With DFT (PBE), we obtain for NaGaBiI (P63mc) a formation energy from the elements of 0.0 eV per atom.

Calculations on Au2SbCl (R3m) with DFT (PBE) yield an electronic DOS in a window of about ±0.2 eV centered on the Fermi energy of 0.294 states/eV per atom and a mean Fermi speed of 6.091 10⁵ m/s.

With DFT (LDA), we obtain for tetragonal Zr3NbO8 (P4/mmm) (P = 4.5 GPa) a lattice parameter along the a axis of 3.510 Å, a unit cell dimension c of 9.860 Å, a calculated density of 6.762 g/cm^3, a mean nearest-neighbour distance of 2.137 Å and an average distance from the Nb site to its 8 nearest neighbors of 2.119 Å.

With DFT (PBE), we obtain for cubic CdGa2Se4 (Fd-3m) a mean atomic volume of 24 Å³/atom. Experiment gives CdGa2Se4 (I-4) a volume of 25.28 Å³/atom (diffraction).

Calculations on tetragonal MnIr5In2B2 (P4/mbm) with DFT (PBE) yield a lattice parameter along the a axis of 9.674 Å and a unit cell dimension c of 2.976 Å.

Calculations on rhombohedral LiCa3MgB3N6 (R-3m) (+2.4% (0001) biaxial strain) with SevenNet-l3i5+D3(BJ) (machine-learned potential) yield an E(ε) − E(0) of 7.560 meV/atom and a mean biaxial stress (tension positive) of 4.122 GPa.

With rev-vdW-DF2, we obtain for orthorhombic Sn3SSe2 (Immm) (remark: without LO-TO splitting) an ω_max(Γ) of 168 1/cm.

Calculations on alpha-quartz GeO2 (P3221) with DFT (r2SCAN) yield a calculated VBM–CBM gap of 3.8 eV. Experiment gives it a band gap of 6.6 eV (hexagonal, quartz type).

With DFT (PBEsol), we obtain for trigonal Ga2AlP3 (P3m1) a mean atomic volume of 20 Å³/atom.

With DFT (r2SCAN), we obtain for GaSe (I4/mcm) a mean atomic volume of 24 Å³/atom. In the lab, GaSe (P63/mmc) shows a volume of 24.24 Å³/atom (diffraction).

With PBE+D3(BJ), we obtain for monoclinic NbWMoS6 (Cm) (biaxially strained by +2% in the (100) plane, cell otherwise fixed) a calculated VBM–CBM gap of 0.0 eV.

With rev-vdW-DF2, we obtain for tetragonal PbTiO3 a mean atomic volume of 13 Å³/atom. In the lab, it shows a volume of 12.67 Å³/atom (158 K, diffraction).

Calculations on tetragonal La2AlNiO6 (P4/mmm) (keeping the La2TiNiO6 lattice) with DFT (PBEsol) (remark: doubtful) yield a magnetization M of 0.0 μB per atom.

Calculations on trigonal PbCdI4 (P3m1) (+1.2% (0001) biaxial strain) with HSEsol (remark: doubtful: the step to a band edge, which was taken from another method's bands, may not hold here) yield a calculated VBM–CBM gap of 2.7 eV.

Calculations on Ag (R-3m) with SCAN (remark: doubtful) yield a mean Fermi speed of 13.55 10⁵ m/s.

With DFT (PBE), we obtain for rhombohedral YGa4N5 (R-3m) (remark: doubtful) a harmonic mean of the directional hole effective masses of 0.972 mₑ.

With SevenNet-0 (machine-learned potential), we obtain for orthorhombic Pb3SSe2 (Immm) (-1.2% (001) biaxial strain) a mean atomic volume of 29 Å³/atom.

Calculations on tetragonal Li6ZnO4 (P42/nmc) (+1.5% (001) biaxial strain) with rigid-ion Morse (force field) yield an E(ε) − E(0) of 1.693 meV/atom and a mean biaxial stress (tension positive) of 2.043 GPa.

With DFT (PBEsol), we obtain for tetragonal ordered Sc0.5In0.5N (P4/mmm) (uniaxially strained by +1.5% along [001], zero transverse strain) a lowest zone-center optical phonon frequency (negative if imaginary) of 148.5 1/cm.

With PBE+D3(BJ), we obtain for rhombohedral Sb2Te3 (R-3m) a calculated density of 6.609 g/cm^3, a mean nearest-neighbour distance of 3.034 Å, a lattice parameter along the a axis of 4.272 Å, a unit cell dimension c of 29.88 Å and a d_min(Sb–any atom) of 3.006 Å. When Sb2Te3 (R-3m) is measured, the density is 6.44 g/cm³ (tetradymite) and a = 4.25, c = 30.4 Å (tetradymite type, hexagonal axes).

With DFT (PBE), we obtain for orthorhombic KNbO3 (Amm2) (+1.5% shear deformation between [001] and [010]) a ⟨ε∞⟩ of 5.142. In the lab, unstrained KNbO3 (Amm2) shows an electronic permittivity of 4.69.

With SevenNet-l3i5 (machine-learned potential), we obtain for hexagonal Cs2Zn3N2S (P6/mmm) a lowest zone-center optical phonon frequency (negative if imaginary) of -174.6 1/cm.

With PET-OMat-S (machine-learned potential), we obtain for InGaBi2 (P3m1) a mean atomic volume of 37 Å³/atom.

Calculations on cubic Y3ScMg4 (Im-3m) with DFT (PBE) yield an electronic DOS in a window of about ±0.2 eV centered on the Fermi energy of 1.289 states/eV per atom, a shear modulus (VRH average) of 21.83 GPa, an isotropic Young's modulus in the Voigt–Reuss–Hill (VRH) scheme of 55.96 GPa, a second-order elastic constant C11 of 53.60 GPa, a second-order elastic constant C12 of 37.35 GPa and a second-order elastic constant C44 of 41.21 GPa.

Calculations on β-quartz SiO2 (+2% (11-20) biaxial strain) with DFT (r2SCAN) yield an electron effective mass of 0.52 mₑ. In experiments on SiO2 (amorphous), the electron mass is 0.5 m_e (film, tunnelling effective mass, thermally grown thin oxide, Fowler-Nordheim tunnelling).

With SCAN, we obtain for orthorhombic ZrO2 (Pbcn) a harmonic mean of the directional hole effective masses of 2.037 mₑ.

With DFT (PBEsol), we obtain for a 2D sheet of WSnS3Se (remark: doubtful) a vacuum work function of 5.8 eV.

With DFT (PBE), we obtain for Sn3SiO8 (Cmmm) (+1% biaxial strain in the (100) plane) a mean atomic volume of 11 Å³/atom.

With DFT (r2SCAN), we obtain for cubic LiPb (Fd-3m) (keeping the LiIn lattice) an electronic DOS in a window of about ±0.2 eV centered on the Fermi energy of 0.323 states/eV per atom and a mean Fermi speed of 7.565 10⁵ m/s.

Calculations on HfZrMo4 (F-43m) (at 10 GPa) with MACE-MPA-0 (machine-learned potential) (remark: without LO-TO splitting) yield an ω_max(Γ) of 268 1/cm.

Calculations on trigonal Au3Bi2PS6 (P-3m1) with DFT (PBEsol) yield a formation energy from the elements of 0.0 eV per atom.

Calculations on tetragonal LuAgOS (I-4m2) with SevenNet-0 (machine-learned potential) yield a mean atomic volume of 17 Å³/atom.